First-principles data

[DFT (PBEsol)] O3 Ti2 [#206]: formation energy per atom = -2.92 eV per atom [experimental value: O3 Ti2 (R-3c): formation enthalpy = -1518 kJ/mol (298 K)]
[rev-vdW-DF2] tetragonal SrTiO3 [#140]: calculated E_g^dir = 1.851 eV [experimental value: band gap = 3.2 eV (single crystal, 4.2 K, spectroscopic ellipsometry)]
[r2SCAN+D3(BJ)] S2 Se2 Sn1 Ti1 [#164]: density = 4.753 g/cm^3, ⟨d_NN⟩ = 2.543 Å, lattice parameter along the a axis = 3.622 Å, c-axis lattice parameter = 23.91 Å, mean distance between the tin site and the 6 closest atoms = 2.608 Å
[GW (G0W0@r2SCAN)] N [#167], shear strain of +3.6% between the [1-100] and [11-20] directions: calculated bandgap energy = 13.53 eV [experimental value: N2 (Pa-3): optical gap = 8.5 eV (film, 6 K, VUV absorption)]